First-principles data

ordered Cd0.5Hg0.5S [C2], (010) in-plane biaxial strain of +1.2% by PBEsol (remark: doubtful) → average electronic part of the relative permittivity 9.454, polarization-averaged long-wavelength refractive index 3.075
PdNiTe4 [P2/m] by LDA → N(E) within ~0.4 eV of E_F 0.536 states/eV per atom
ordered Mg0.5Cd0.5Se0.25S0.75 [Imm2] by PET-OMAD-S (machine-learned potential) → polycrystalline transverse sound velocity 2.892 km s⁻¹, θ_D from the mean sound velocity 356.8 K
NbVNi4 [Cmmm] by rVV10 (remark: doubtful: it includes the strain energy of another functional's geometry) → enthalpy of mixing ΔH_mix from the I4/mmm end members NbNi2 and VNi2 18.94 meV per atom
ordered Mg0.5Zn0.5O [Cmmm], (001) in-plane biaxial strain of -0.5% by r2SCAN → lattice constant a 7.728 angstrom, lattice constant b 7.741 angstrom, unit cell dimension c 3.286 angstrom, density 4.112 g/cc, average nearest-neighbour interatomic distance 1.945 angstrom, shortest O–neighbor distance in the first coordination shell 1.934 angstrom
LiGaSe2 [P-4m2] by PBEsol → computed direct band gap 1.292 eV [expt.: LiGaSe2 (Pna21): band gap = 3.13 eV (295 K, optical transmittance)]
ScAl2N3 [I-4m2] by WC (remark: doubtful) → directionally averaged hole effective mass (harmonic mean) 1.767 m_0
VWCuPt [Pmmm] by HSE06 → N(E) within ~0.2 eV of E_F 0.669 states/eV per atom, Fermi-surface average of v_F 4.691 10⁵ m/s, G_H 82.77 GPa, polycrystalline Young's modulus (Hill) 223.4 GPa, VRH Poisson's ratio 0.349, longitudinal sound speed in the polycrystalline material 4.911 km s⁻¹
CuV2O6 [P-1], uniaxial strain ε = -0.5% along [001] by HSE06 → largest atomic spin magnetic moment 0.768 μ_B, elastic strain energy 0.077 meV per atom, uniaxial tensile stress (negative in compression) -0.325 GPa [expt.: CuV2O6 (P-1): ordered moment = 0.72 μB (for Cu, assuming one of two possible magnetic structures, extrapolated to 0 K, by neutron diffraction, on a powder)]
Al6PAs5 [P-4m2] by PBEsol → polycrystalline transverse sound velocity 3.402 km s⁻¹, θ_D from the mean sound velocity 399.4 K
PtNO2F6 [Cmmm], at 1.5 gigapascals by r²SCAN+D3(BJ) → net magnetization 0.10 μB/atom
Ag5H4F [R-3m], in the Na5H4F lattice by HSE06 → computed direct band gap 1.480 eV
Ca2Zn3Se5 [R3m] by MACE-MPA-0 (machine-learned potential) → formation energy per atom -1.08 eV/atom
InTe [R-3m] by r²SCAN+D3(BJ) → lowest optical phonon frequency at Γ (imaginary shown as negative) 35.14 cm-1
ScMnAsO [P4/nmm] by optB88-vdW → net magnetization 0.40 μB/atom
BSe [P-3m1] by optPBE-vdW → computed direct band gap 3.036 eV